Simulation summary

[r²SCAN] BaOsF6 (space group R-3): net spin moment = 0.2 μ_B/atom
[SOGGA] TaTiMn4B2 (space group Amm2), +2.4% uniaxial strain along [100], other dimensions held: net spin moment = 0.2 μ_B/atom
[r²SCAN] Fe2Si (space group P-3m1) (remark: doubtful): net spin moment = 0.7 μ_B/atom
[MS-B86bl] MnFe2Si (space group Fm-3m), -1.5% biaxial strain in the (001) plane: net spin moment = 0.8 μ_B/atom [expt.: unstrained MnFe2Si (Fm-3m): saturation moment per atom = 0.575 μB (saturation magnetization)]
[r²SCAN] FeCo2PtN (space group P4/mmm), at 12 GPa: net spin moment = 1.3 μ_B/atom
[HSE] FeHg2SeTe2 (space group C2/m): net spin moment = 0.0 μ_B/atom
[WC] CrNiF6 (space group R-3): net spin moment = 0.0 μ_B/atom
[HSE] CuFeBr2I2 (space group P1), +2% (010) biaxial strain: net spin moment = 0.0 μ_B/atom
[MS-PBEl] CoAl6 (space group R-3m), AFM, alternating (0001) planes: net spin moment = 0.0 μ_B/atom
[v2-sregTM] MnCo3Pd (space group Imm2): net spin moment = 1.3 μ_B/atom
[GGA-PBEsol] FePd3Au (space group Cmcm): net spin moment = 0.8 μ_B/atom
[HSE] CaCoF5 (space group C2/m), -2% (001) biaxial strain: net spin moment = 0.0 μ_B/atom
[WC] FeCuSb2O6 (space group R3): net spin moment = 0.5 μ_B/atom
[HSE] MnRh5Cu2 (space group I4/mmm): net spin moment = 0.4 μ_B/atom
[GGA-PBEsol] MgBeMn2Te4 (space group Cm), under uniaxial strain of +1.5% in the [010] direction: net spin moment = 0.0 μ_B/atom
[GGA-PBEsol] BaTiRuO6 (space group P-31c): net spin moment = 0.2 μ_B/atom
[GGA-PBEsol] Pt5Ni2 (space group I4/mmm), under uniaxial strain of +1.5% in the [110] direction: net spin moment = 0.2 μ_B/atom
[r²SCAN] Sr2MnBr6 (space group R-3): net spin moment = 0.6 μ_B/atom
[optB86b-vdW+U+SOC] matlockite-type gadolinium oxychloride, under uniaxial strain of +3% in the [001] direction, other dimensions fixed: net spin moment = 2.3 μ_B/atom
[HSE] TaCr3S8 (space group R-3m), up-up-down magnetic order: net spin moment = 0.2 μ_B/atom
[optB86b-vdW] D023 MnPd3 (space group I4/mmm) (remark: not the ground state): net spin moment = 1.1 μ_B/atom
[v2-sregTM] MnB4 (space group Immm), +1.5% shear strain between [001] and [100]: net spin moment = 0.1 μ_B/atom
[DFT-LDA] FeRh2Al (space group P4/mmm), ↑↑ spin arrangement: net spin moment = 1.0 μ_B/atom
[HSE] Sr2VNbO6 (space group C2/m), spins alternating (010) planes: net spin moment = 0.0 μ_B/atom
[PBEsol+SOC] L21 MnIr2Ga: net spin moment = 1.0 μ_B/atom
[r2SCAN+D3(BJ)] OsCl4 (space group Cmmm), +2% biaxial strain in the (001) plane, other dimensions held: net spin moment = 0.0 μ_B/atom
[PBEsol+SOC] Cr4Zn2CS (space group P-3m1) (remark: not the ground state): net spin moment = 0.3 μ_B/atom
[BLYP] H4MnAs3NS6 (space group R3), +1.5% biaxial strain in the (0001) plane: net spin moment = 0.3 μ_B/atom
[LDA+U] Sc2NiInO6 (space group R3): net spin moment = 0.3 μ_B/atom
[optB88-vdW] FeIrPtGa (space group F-43m), constrained to the FeIrNiGa lattice: net spin moment = 0.8 μ_B/atom
[BEEF-vdW] L10 MnRh (space group P4/mmm), constrained to the VRh lattice: net spin moment = 1.7 μ_B/atom
[r²SCAN] Co2IrNi3Ga2 (space group P-4m2), -0.75% (001) biaxial strain: net spin moment = 0.6 μ_B/atom